Computed values

strontium calcium thallium arsenide (Sr2CaTl2As4) (C2/m, monoclinic); r²SCAN; DOS near EF (about ±0.2 eV) 0.082 states/eV per atom
Cd2WNbN4 (P-6m2), at 7.5 GPa; r²SCAN; DOS near EF (about ±0.2 eV) 0.347 states/eV per atom
GeSi7C2 (Imm2), at 6 GPa; GGA-PBEsol; DOS near EF (about ±0.2 eV) 0.228 states/eV per atom
scandium antimonide (ScSb) (P6_3/mmc, hexagonal), hexagonal wurtzite as starting point; HISS; DOS near EF (about ±0.2 eV) 0.054 states/eV per atom; VRH shear modulus G 14.00 GPa; Hill Young's modulus EH 38.75 GPa; total energy with respect to the NaCl-type structure 213.1 meV/atom; polycrystalline Poisson's ratio ν (Hill average) 0.384
Pd-Pt-Zr compound Pd2Pt6Zr (Imm2, orthorhombic); HSE06; DOS near EF (about ±0.2 eV) 0.652 states/eV per atom
Ru-Pt-Al compound RuPtAl (Cmcm, orthorhombic); LDA; DOS near EF (about ±0.2 eV) 0.862 states/eV per atom
BaSrMg2Si2 (P4mm), -1.2% uniaxial strain along [100]; GGA-PBEsol; DOS near EF (about ±0.2 eV) 0.103 states/eV per atom; total energy per atom referenced to zero strain 0.931 meV/atom; uniaxial stress (tension positive) -0.935 GPa
Cr-Co-Sn compound Cr2Co3Sn2 (R3m, rhombohedral); v2-sregTM; DOS near EF (about ±0.2 eV) 0.896 states/eV per atom; spin polarization near EF 85.31 %; largest atomic spin magnetic moment 2.517 μB
CuPd5Cd2 (I4/mmm); r²SCAN; DOS near EF (about ±0.2 eV) 0.554 states/eV per atom
Sc-Pd-Au-Ga compound Sc4PdAu2Ga (R-3m, rhombohedral); r2SCAN-L; DOS near EF (about ±0.2 eV) 0.708 states/eV per atom
ordered In0.25Al0.75Sb (Fmmm, orthorhombic); r2SCAN-L; DOS near EF (about ±0.2 eV) 0.598 states/eV per atom
Ag2AuSb4 (C2/m), on the lattice of Ag2AuIn4; HSE06; DOS near EF (about ±0.2 eV) 0.370 states/eV per atom
BaTi2ZrO6 (P4/mmm); r²SCAN; DOS near EF (about ±0.2 eV) 0.495 states/eV per atom
Cu-Ag-Au-In compound CuAg3Au3In3 (P3m1, trigonal); r²SCAN; DOS near EF (about ±0.2 eV) 0.330 states/eV per atom
Y2Ga2Ge2N (I4/mmm, tetragonal), at a pressure of 2.5 GPa; GGA-PBEsol; DOS near EF (about ±0.2 eV) 0.413 states/eV per atom
Yb-Ni-In compound YbNiIn2 (Cmcm, orthorhombic), -1% strain applied along the [010] axis; GGA-PBEsol; DOS near EF (about ±0.2 eV) 2.133 states/eV per atom; total energy per atom referenced to zero strain 0.365 meV/atom; uniaxial stress (tension positive) -0.795 GPa
Ba-Ir-Ga compound BaIr2Ga5 (Immm, orthorhombic); GGA-PBEsol; DOS near EF (about ±0.2 eV) 0.445 states/eV per atom
Ta5Mn4Ir (P4/mmm); HLE17; DOS near EF (about ±0.2 eV) 0.684 states/eV per atom
Au2NiSn (R3m), +1.8% shear strain between [1-100] and [0001]; MS0; DOS near EF (about ±0.2 eV) 0.554 states/eV per atom; average vF 6.203 10⁵ m/s
NpN (P63/mmc); r2SCAN+SOC; DOS near EF (about ±0.2 eV) 0.887 states/eV per atom; largest atomic spin magnetic moment 3.496 μB; magnitude of the largest atomic orbital magnetic moment 1.400 μB [observed: NpN (Fm-3m): ordered moment 1.4 μB (for Np, on a polycrystal)]
Pt-Co-Ni-Al compound PtCo2Ni2Al5 (R3m, rhombohedral); HSEsol; DOS near EF (about ±0.2 eV) 0.150 states/eV per atom
Ti-Mn-Pd compound TiMnPd6 (P4/mmm, tetragonal), at a pressure of 10 GPa; OFR2; DOS near EF (about ±0.2 eV) 0.693 states/eV per atom; spin polarization near EF 16.87 %; largest atomic spin magnetic moment 3.915 μB
Mg-Ta-Ru-Au compound MgTaRuAu (F-43m, cubic), at the lattice parameters of MgTaRuIr; LDA; DOS near EF (about ±0.2 eV) 0.746 states/eV per atom; average vF 3.887 10⁵ m/s
V-W compound VW3 (Immm, orthorhombic); AM05; DOS near EF (about ±0.2 eV) 0.397 states/eV per atom; average vF 7.069 10⁵ m/s
lithium hafnium chloride (LiHf2Cl6) (P-31m, trigonal), at a pressure of 1.5 GPa; revTPSS; DOS near EF (about ±0.2 eV) 0.761 states/eV per atom
calcium platinum selenide (CaPtSe3) (P6_3/mmc, hexagonal); SCAN; DOS near EF (about ±0.2 eV) 0.086 states/eV per atom
In4N2PSb (Amm2, orthorhombic); LAK; DOS near EF (about ±0.2 eV) 0.131 states/eV per atom
Ir5Al (P4/mmm); LDA (VWN); DOS near EF (about ±0.2 eV) 1.169 states/eV per atom
MoW7 (P4/mmm); r²SCAN; DOS near EF (about ±0.2 eV) 0.440 states/eV per atom
Hf-Rh compound HfRh5 (Cmmm, orthorhombic); r2SCAN-L; DOS near EF (about ±0.2 eV) 1.149 states/eV per atom
gold lead phosphide (AuPb4P2) (C2/m, monoclinic); HSE06; DOS near EF (about ±0.2 eV) 0.274 states/eV per atom
Ti2SnS3Se3 (P3m1), -1.5% uniaxial strain along [1-100]; BEEF-vdW; DOS near EF (about ±0.2 eV) 0.197 states/eV per atom; total energy per atom referenced to zero strain 1.786 meV/atom; uniaxial stress (tension positive) -1.496 GPa